Computed values

1. BiI3 in C2/m: HSE06 hybrid DFT computed energy band gap 2.22 eV [experiment: BiI3 (R-3): optical gap = 1.68 eV (UV-Vis)]
2. ILa2Re2 in P63/mmc, No. 194: r2SCAN meta-GGA ρ_el-ph (T = 300 K, lowest-resistivity direction) 58.73 micro-ohm cm
3. Pd4HgPb7 in P-43m: r2SCAN meta-GGA mass per unit volume 11.44 g/cc, energy above the convex hull of competing phases 20 meV/atom, cohesion energy 3.25 eV/atom, density of states at the Fermi level 0.40 per eV per atom
4. CuLiO2 in P41212, No. 92: r2SCAN+rVV10 formation energy per atom -1.32 eV/atom
5. Cu2RbS4Ta in Pbcm, No. 57: r2SCAN meta-GGA computed energy band gap 2.17 eV
6. AgBr2Cl4Cs2Ge in I4/mmm, No. 139: r2SCAN+rVV10 mass per unit volume 4.36 g/cc, energy above the convex hull of competing phases 18 meV/atom, cohesion energy 3.13 eV/atom, density of states at the Fermi level 0.13 per eV per atom
7. HfK2Te3 in P63/mcm, No. 193: r2SCAN+rVV10 static dielectric constant 69.3
8. N2Si in Pa-3, No. 205: r2SCAN meta-GGA ε_∞ 5.20, lowest optical phonon frequency ω_opt(Γ) 419 cm^-1, top of the phonon spectrum at Γ with the LO–TO correction applied 1020 cm^-1, polar coupling factor 1/ε(∞) − 1/ε(0) 0.0984
9. Zr2Pd in I4/mcm: DFT (PBEsol) computed energy band gap 0.00 eV
10. Li2ZnGeTe4 in I-4: r2SCAN+rVV10 mass per unit volume 4.68 g/cc, energy above the convex hull of competing phases 7 meV/atom, cohesion energy 2.96 eV/atom
11. F6GaLiNa2 in R3, No. 146: r2SCAN meta-GGA ε_∞ 1.99, lowest optical phonon frequency ω_opt(Γ) 52 cm^-1, top of the phonon spectrum at Γ with the LO–TO correction applied 582 cm^-1, mean infrared-active phonon frequency 72 cm^-1
12. NaAlTe2 in C2/c: r2SCAN+rVV10 formation energy per atom -0.81 eV/atom
13. AlHO3Sr2 in I4mm, No. 107: r2SCAN meta-GGA (remark: without LO-TO splitting) ω_max(Γ) 949 cm^-1
14. As8O11 in P1: G₀W₀@r2SCAN computed E_g (G0W0, target gap for shifting the spectrum) 3.54 eV, computed fundamental band gap from G₀W₀ 3.54 eV
15. B2Be2W3 in Imm2, No. 44: r2SCAN meta-GGA mean atomic volume 10.1 Å³/atom
16. TiGeO4 in Cmmm, temperature: 300: Boltzmann equation in PET-MAD (on a structure that the potential relaxed and DFT didn't) thermal-conductivity-weighted median phonon mean free path at 300 K from the BTE with a machine-learning interatomic potential 22.0 nm
17. Cl3KOTa in P2/m, No. 10: r2SCAN meta-GGA mean atomic volume 25.5 Å³/atom
18. AgF3Mg in R-3, No. 148: r2SCAN+rVV10 mass per unit volume 4.78 g/cc, cohesion energy 4.27 eV/atom
19. GeZr in Fm-3m, No. 225: r2SCAN meta-GGA mass per unit volume 6.65 g/cc, cohesion energy 5.63 eV/atom, density of states at the Fermi level 0.20 per eV per atom
20. AlK2Si in P4/nmm, No. 129: r2SCAN meta-GGA formation energy per atom -0.08 eV/atom
21. zircon-type BiO4V: r2SCAN, of the electrons alone, at long wavelengths refractive index (RI) 2.310, optical birefringence 0.321 [experiment: BiO4V (phase not stated): refractive index = 2.45 (single crystal, at 670 nm, mean refractive index)]
22. BaNaP in P-62m, No. 189: r2SCAN meta-GGA average electron effective mass 0.44 m_0
23. HgXe3 in P63/mmc, No. 194: the Bethe-Salpeter equation (on r2SCAN's bands) E_b^BSE (lowest singlet exciton) 1.421 eV, energy offset ΔE of the lowest optically bright exciton from the lowest singlet state 0.000 meV, total oscillator strength of the first bright excitonic transition 7.03 per nm³, singlet–triplet exchange splitting of the lowest exciton 1453.5 meV
24. beta-HfIN: derived from a calculation of effective masses (r2SCAN on HSE06+D3's structure, without spin-orbit coupling) r²SCAN mean in-plane hole mass 0.46 m_0